Computed values

1. monoclinic Ba₂Rh₂Si₃Ge₃ [C2], uniaxially strained by -1.5% along [001]: DFT-PBEsol (remark: without LO-TO splitting) highest zone-center phonon frequency 353 cm-1
2. cubic Y₆SnGeC₂ [Fm3̄m]: DFT-HSE06 (remark: without LO-TO splitting) highest zone-center phonon frequency 505 cm-1
3. rhombohedral Mg₂Zn₃S₂Te₃ [R3m]: PET-OMat-S (machine-learned potential) (remark: without LO-TO splitting) highest zone-center phonon frequency 320 cm-1
4. trigonal Co₂InGe₂ [P3̄m1]: DFT-HSE06 (remark: without LO-TO splitting) highest zone-center phonon frequency 333 cm-1
5. tetragonal NbCo₂Cu [P4/mmm]: DFT-HSE06 (remark: doubtful: a missing or small moment may come from starting with too little spin, or none; without LO-TO splitting) highest zone-center phonon frequency 272 cm-1
6. NaTbO2 [I41/amd], +1% biaxial strain in the (001) plane, other dimensions held: DFT-r2SCAN (remark: without LO-TO splitting) highest zone-center phonon frequency 413 cm-1
7. MgSn3Se4 [Cmmm]: PET-OMat-S (machine-learned potential) (remark: without LO-TO splitting) highest zone-center phonon frequency 182 cm-1
8. tetragonal MgLaCu₂Al [I4̄m2]: PET-OMat-S (machine-learned potential) (remark: without LO-TO splitting) highest zone-center phonon frequency 286 cm-1
9. trigonal ScInPbBr₆ [P312]: DFT-r2SCAN (remark: without LO-TO splitting) highest zone-center phonon frequency 221 cm-1
10. tetragonal iron diantimonide (FeSb₂) [I4/mcm], lattice parameters set to FeBi₂ values: DFT-PBEsol (remark: without LO-TO splitting) highest zone-center phonon frequency 108 cm-1; vs experiment: unstrained FeSb2 (orthorhombic Pnnm): highest zone-centre phonon = 269 cm⁻¹ (single crystal, 295 K, polarized infrared reflectance)
11. CdAu2Al [P4/mmm]: MACE-MPA-0 (machine-learned potential) (remark: doubtful: it relaxed to a cell whose proportions differ from the given one's by over 8%; without LO-TO splitting) highest zone-center phonon frequency 166 cm-1
12. tetragonal KRb₃Ag₄Se₄ [I4mm]: MACE-MPA-0 (machine-learned potential) (remark: without LO-TO splitting) highest zone-center phonon frequency 125 cm-1
13. Mg6ZnAl [Pm-3]: DFT-PBEsol (remark: without LO-TO splitting) highest zone-center phonon frequency 383 cm-1
14. rhombohedral molybdenum triboride (MoB₃) [R3̄m]: PET-OMat-S (machine-learned potential) (remark: without LO-TO splitting) highest zone-center phonon frequency 972 cm-1
15. triclinic NaAgHgSiSeTe₃ [P1]: DFT-PBEsol (remark: without LO-TO splitting) highest zone-center phonon frequency 399 cm-1
16. tetragonal BeMgCd₂Te₄ [P4̄2m], biaxial ε_∥ = -1.6%, (001) plane: DFT-r2SCAN (remark: without LO-TO splitting) highest zone-center phonon frequency 395 cm-1
17. trigonal Ga₃P₂As [P3m1]: DFT-PBEsol (remark: without LO-TO splitting) highest zone-center phonon frequency 366 cm-1
18. rhombohedral RbBa₂O₆At [R3̄]: BEEF-vdW (remark: without LO-TO splitting) highest zone-center phonon frequency 602 cm-1
19. trigonal Sn₆STe₅ [P3̄m1]: DFT-r2SCAN (remark: without LO-TO splitting) highest zone-center phonon frequency 181 cm-1
20. rhombohedral Al₇As₂Sb₅ [R3m], uniaxially strained by -1% along [112̄0]: DFT-HSE06 (remark: without LO-TO splitting) highest zone-center phonon frequency 371 cm-1
21. orthorhombic WMoAl₂ [Cmmm]: PET-OMAD-S (machine-learned potential) (remark: without LO-TO splitting) highest zone-center phonon frequency 375 cm-1
22. 1T-tantalum disulfide [P3̄m1], +3.6% [112̄0] uniaxial strain, lateral dimensions fixed: rVV10 (remark: without LO-TO splitting) highest zone-center phonon frequency 351 cm-1; vs experiment: unstrained TaS2 (2H, P63/mmc): highest zone-centre phonon = 404 cm⁻¹ (single crystal, 300 K, Raman spectroscopy)
23. BaMg5P4 [P-3m1]: optB88-vdW (remark: without LO-TO splitting) highest zone-center phonon frequency 347 cm-1
24. corundum V2O3 [R-3c], +2% biaxial strain in the (11-20) plane: DFT-r2SCAN (remark: doubtful; without LO-TO splitting) highest zone-center phonon frequency 544 cm-1